Calculated properties

orthorhombic CdSmCsSe3 [No. 63], based on the r²SCAN-rVV10 crystal structure by PBE0 (remark: 4f levels left out) -> calculated E_g 3.7 eV [measured: band gap = 2.45 eV (single crystal, (001) face)]
monoclinic In2Na2GeS6 [No. 9] by vdW-DF-cx -> unit-cell parameter a 12.140 Å, lattice parameter b 7.861 Å, c lattice constant 12.285 Å, β 108.77 ° [measured: a = 12.165, b = 7.821, c = 12.236 Å (single crystal, 293 K, single-crystal X-ray diffraction, on the paper's own axes)]